orthorhombic GeSe was studied in DFT (r2SCAN), where its average volume per atom equals 24.8 Å³/atom. Measurements on it find a volume of 22.91 Å³/atom (diffraction).